Calculated properties

Q: What does HSE06 give for KLi2AcBi2 (space group P-3m1)?
A: The calculated electronic band gap is 1.09 eV.

Q: What does WC give for Mo3Pt4Co (space group #35) (same cell size and shape as Mo3Ru4Co)?
A: The calculated electronic band gap is 0.00 eV.

Q: What does HSE06 give for barium orthovanadate (space group #166)?
A: The calculated electronic band gap is 5.38 eV.
Measurements on it find a band gap of 3.8 eV (powder, diffuse reflectance).

Q: What does r2SCAN give for In3Ga3P5As (space group #156) (+1% [1-100] uniaxial strain)?
A: The calculated electronic band gap is 0.96 eV.

Task: estimate the DD-RSH-CAM result for CsScS2 (space group #194) (at p = 2 GPa).
Answer: calculated electronic band gap 3.19 eV

Task: estimate the PBEsol result for silver aluminum oxide (space group #194) (strained +3.6% in shear between [11-20] and [1-100]).
Answer: calculated electronic band gap 1.49 eV
Experimentally, unstrained AgAlO2 (β, cristobalite type) has a band gap of 2.83 eV.

Q: What does AM05 give for Sc2S2Te (space group #71)?
A: The calculated electronic band gap is 0.54 eV.

Q: What does r2SCAN give for AgNaIn2Te4 (space group I-4)?
A: The calculated electronic band gap is 1.04 eV.